rhombohedral ordered Sn$_{0.25}$Ge$_{0.75}$ (R3m), uniaxial strain ε = -2% along [0001] by PBEsol -> unit cell dimension a 4.191 Å, unit-cell parameter c 20.08 Å, ρ$_{calc}$ 5.488 g/cm³, average nearest-neighbor distance 2.497 Å, shortest bond length from Sn to its first coordination sphere 2.587 Å, largest Sn–ligand distance in the first coordination shell 2.618 Å
monoclinic ordered GeS$_{0.75}$Se$_{1.25}$ (C2) by r2SCAN -> calculated E$_g$ (direct) 2.246 eV
rock-salt YN (Fm-3m), +1.6% uniaxial strain along [110], other dimensions held by GW (G0W0 from PBE) -> calculated E$_g$ (direct) 0.974 eV [expt.: unstrained YN (Fm-3m): smallest direct gap = 1.45 eV (powder, optical absorption edge)]
hexagonal NbP (P$\bar{6}$m2) by TPSS -> avg. Fermi velocity v$_F$ 3.427 10⁵ m/s
trigonal VCuMgF$_6$ (P$\bar{3}$1c) by r2SCAN -> net magnetic moment μ 0.22 μ_B/atom
orthorhombic ordered W$_{0.5}$Mo$_{0.5}$O$_3$ (Amm2), -1% (001) biaxial strain by PBEsol -> calculated energy band gap 1.46 eV
rhombohedral NiMn (R$\bar{3}$m), cell parameters taken from RuNi by optB86b-vdW -> density of electronic states g(E) within roughly 0.2 eV on either side of the Fermi level 1.894 states/eV per atom, avg. Fermi velocity v$_F$ 2.287 10⁵ m/s, spin polarization near E$_F$ -8.94 %, maximum spin magnetic moment on a single atom 2.575 μB
trigonal ordered In$_{0.5}$Ga$_{0.5}$As$_{0.5}$Sb$_{0.5}$ (P3m1) by LDA -> formation enthalpy -0.14 eV per atom
tetragonal GaY$_2$N$_3$ (I4/mmm) by PET-OMat-S (machine-learned potential) -> isotropic shear modulus μ (Hill approximation) 97.47 GPa, Young's modulus (Voigt–Reuss–Hill average) 238.4 GPa, elastic stiffness constant C$_{11}$ 274.6 GPa, elastic stiffness constant C$_{12}$ 43.88 GPa, elastic stiffness constant C$_{13}$ 98.02 GPa, elastic stiffness constant C$_{33}$ 265.3 GPa
gamma-CuTi by PBEsol -> volume 13.8 Å³ per atom [expt.: volume = 14.22 Å³/atom (diffraction)]
rhombohedral Cd$_2$AsI (R$\bar{3}$m) by PBE -> formation enthalpy -0.26 eV per atom
monoclinic ordered AlAs$_{0.5}$Sb$_{0.5}$ (Cm), +1.6% (100) biaxial strain by HSE06@PBE -> calculated energy band gap 1.16 eV